Calculated properties

SeOI2 in Pmmn | rev-vdW-DF2 | incompressibility: 16 GPa
Cd2Zn3SeSTe3 in Cm, no. 8 | Stillinger-Weber (force field) | cell volume per atom: 27.4 Å^3/atom
MgMnCoPt in F-43m | PBEsol | stiffness matrix element C12: 135.0 GPa | stiffness matrix element C44: 107.9 GPa | largest local spin magnetic moment μ_spin: 3.127 μ_B | ν_VRH: 0.309 | longitudinal wave speed c_L in a polycrystal: 4.925 km s⁻¹ | polycrystalline transverse sound velocity: 2.590 km s⁻¹
C30H36Br2N2O4 in P-1, at 1.5 GPa | vdW-DF2 | theoretical lowest direct bandgap: 1.649 eV
RbLiSe in P4/nmm, no. 129 | PBEsol | unit-cell parameter a: 4.562 angstrom | lattice constant c: 7.436 angstrom | density ρ: 3.678 g/cm³ | average nearest-neighbor distance ⟨d_NN⟩: 2.899 angstrom | smallest first-neighbour distance of rubidium: 3.398 angstrom | distance from Rb to its farthest first-shell neighbor: 4.019 angstrom
Sr2CoH5 in I4mm, no. 107 | PBEsol | incompressibility: 46 GPa
Sb4As2SeS2 in P1, no. 1, P1-ordered | PBEsol | ΔE vs. C2/m order: -1.522 meV per atom
Cs2Cu2HfSe4 in P1, no. 1 | MACE-MPA-0+D3(BJ) (machine-learned potential) | incompressibility: 20 GPa
In2S2Te in R3m, no. 160, -0.75% uniaxial strain parallel to [0001] | HSE06+D3(BJ) | near-Fermi-level density of states (DOS, window half-width ≈ 0.2 eV): 0.164 states/eV per atom
Hf3Zr3Ge2Si in P-62m, no. 189 | BEEF-vdW | near-Fermi-level density of states (DOS, window half-width ≈ 0.2 eV): 0.524 states/eV per atom
In6AlP3As4 in R3m, no. 160 | r2SCAN | near-Fermi-level density of states (DOS, window half-width ≈ 0.4 eV): 0.406 states/eV per atom
Mg4LaAl3 in P4/mmm, no. 123 | HSE06 | incompressibility: 49 GPa
Cu2ScInS4 in P222_1, no. 17 | PBEsol | theoretical lowest direct bandgap: 0.922 eV
ZnInGeAs3 in Cm, +3% biaxial strain in the (001) plane, other dimensions held | r2SCAN | theoretical band gap E_g: 0.00 eV
tin disulfide (SnS2) in R-3m, no. 166, +0.5% biaxial strain parallel to (10-10) | rev-vdW-DF2 (remark: doubtful) | directionally averaged hole effective mass (harmonic mean): 1.027 m₀
Y3NiLiCuAl3 in P-62c, +0.8% biaxial strain in the (0001) plane | BEEF-vdW | theoretical band gap E_g: 0.00 eV
Ga3PAs2 in C2/c | HISS (remark: doubtful: it includes the strain energy of another functional's geometry) | energy relative to the C2/m ordering with 56% unlike pairs: -1.894 meV per atom
Ga6AlN2As5 in Cm, no. 8, -3.6% uniaxial strain parallel to [010] | GFN1-xTB (tight binding) | E(ε) − E(0): 8.534 meV per atom | uniaxial stress (+ tensile, − compressive): -3.920 GPa
Ga4NP3 in P3m1, +2% uniaxial strain along [1-100] | r2SCAN | cell volume per atom: 18.2 Å^3/atom
Co3Pt5 in P4/mmm | HSE12s | theoretical band gap E_g: 0.00 eV
C2N2Te in Cmce, no. 64 | HSE06+D3 | distance from Te to its farthest first-shell neighbor: 2.084 angstrom
Ge2SSe in Pmn2_1, no. 31, +1.6% biaxial strain parallel to (010) | rev-vdW-DF2 | theoretical band gap E_g: 1.09 eV [experiment: unstrained Ge2SSe (alloy, Pnma): band gap 1.38 eV (polarised absorption and photoreflectance)]
chromium sulfide bromide (CrSBr) in Pmmn, no. 59 | v2-sregTM | magnetic moment per atom: 1.00 μB per atom [experiment: saturation moment per atom 0.9167 μB (orthorhombic layered van der Waals, single crystal, in a saturating field, magnetization)]
C3H5N9 in P-1, no. 2, +1.5% biaxial strain parallel to (001) | HSEsol | theoretical lowest direct bandgap: 4.750 eV | directionally averaged hole effective mass (harmonic mean): 5.243 m₀
V3Ru2 in P4/mmm, no. 123 | r2SCAN | theoretical band gap E_g: 0.00 eV
Sc2Rh4ZnSn in R-3m, no. 166 | r2SCAN | formation energy from the elements: -0.93 eV/atom
Sc2In2SbTe3 in Imm2, no. 44 | PET-OMat-S (machine-learned potential) | formation energy from the elements: -0.67 eV/atom
Pb3Zn3Se5Te in P3m1 | r2SCAN | directionally averaged hole effective mass (harmonic mean): 0.342 m₀
ZrRu3Ge2Si2 in Pm, no. 6 | PBEsol | incompressibility: 172 GPa
Ca3MgC4N8 in R-3m, no. 166 | HSE06 | theoretical lowest direct bandgap: 5.246 eV | directionally averaged hole effective mass (harmonic mean): 0.897 m₀ | shear modulus (VRH average): 25.68 GPa | E_VRH: 69.42 GPa | stiffness matrix element C11: 111.6 GPa | stiffness matrix element C12: 37.59 GPa
SrIrRhO6 in P-31c, no. 163 | PBEsol | cell volume per atom: 13.7 Å^3/atom
BaRuO3 in P63mc, +3% biaxial strain in the (10-10) plane, other dimensions held | PET-MAD-S 1.6 (machine-learned potential) | E(ε) − E(0): 18.80 meV per atom | ⟨σ_∥⟩ (tension positive): 6.833 GPa